{"formula": "cubic Al2OsTi", "sg": "F-43m, #216", "xc": "DFT (PBEsol)", "computed direct gap E_g,dir [eV]": 0.343}
{"formula": "cubic Ba2MgO6Se", "sg": "Fm-3m, #225", "xc": "hybrid DFT (HSE06)", "computed direct gap E_g,dir [eV]": 2.885}
{"formula": "orthorhombic BeS4SeZn4", "sg": "Imm2, #44", "xc": "HISS+SOC", "computed direct gap E_g,dir [eV]": 3.789}
{"formula": "orthorhombic As2MgSn", "sg": "Pna21, #33", "case": "on the lattice of MgGeAs2", "xc": "hybrid DFT (HSE06)", "computed direct gap E_g,dir [eV]": 1.881}
{"formula": "monoclinic C2CdN2S2", "sg": "P21/c, #14", "xc": "DFT (LDA)", "computed direct gap E_g,dir [eV]": 2.782}
{"formula": "monoclinic GaLaSe2", "sg": "P21, #4", "xc": "B1WC", "computed direct gap E_g,dir [eV]": 1.440}
{"formula": "tetragonal GeIn2Te", "sg": "I-42d, #122", "case": "-1.6% biaxial strain in the (001) plane", "xc": "hybrid DFT (HSE06)", "computed direct gap E_g,dir [eV]": 0.451}
{"formula": "cubic Mg3Te4Zn", "sg": "P-43m, #215", "xc": "hybrid DFT (HSE06)", "computed direct gap E_g,dir [eV]": 2.773}
{"formula": "tetragonal Ba2LiOSb", "sg": "P4/mmm, #123", "xc": "MGGAC", "remark": "doubtful: the gap is so narrow that the bands may be crossed or inverted", "computed direct gap E_g,dir [eV]": 0.103}
{"formula": "monoclinic BiC2O3", "sg": "C2/m, #12", "case": "-2.4% biaxial strain in the (100) plane, other dimensions held", "xc": "evGW@r2SCAN", "computed direct gap E_g,dir [eV]": 4.804}
{"formula": "monoclinic Br6Ca2Pb", "sg": "C2/m, #12", "xc": "rVV10", "computed direct gap E_g,dir [eV]": 3.226}
{"formula": "MgTe", "sg": "P42/mnm", "case": "at 1.5 GPa", "xc": "evGW@r2SCAN", "computed direct gap E_g,dir [eV]": 4.546, "expt.": "MgTe (F-43m) at ambient pressure: band gap 3.67 eV (2 K)"}
{"formula": "monoclinic scandium tantalate (ScTaO4)", "sg": "C2/c, #15", "case": "-3.6% biaxial strain in the (001) plane", "xc": "M08-SO", "computed direct gap E_g,dir [eV]": 8.678}
{"formula": "low cristobalite (silica)", "case": "+1% biaxial strain in the (001) plane", "xc": "GW (G0W0 from HSE06)", "computed direct gap E_g,dir [eV]": 9.102, "expt.": "unstrained SiO2 (P42/mnm): optical gap 8.75 eV (single crystal, 290 K, optical absorption threshold)"}
{"formula": "orthorhombic AlGa2N3", "sg": "C2221, #20", "xc": "evGW0@PBEsol", "computed direct gap E_g,dir [eV]": 3.921, "expt.": "AlGa2N3 (alloy, P63mc): band gap 4.09 eV (film, photoluminescence peak)"}
{"formula": "33R-silicon carbide", "sg": "R3m, #160", "case": "-1.5% biaxial strain in the (0001) plane", "xc": "DD-RSH-CAM", "remark": "doubtful: the result may have an error that comes from the set-up or the analysis", "computed direct gap E_g,dir [eV]": 5.493, "expt.": "unstrained SiC (cubic, F-43m): smallest direct gap 6.0 eV (300 K)"}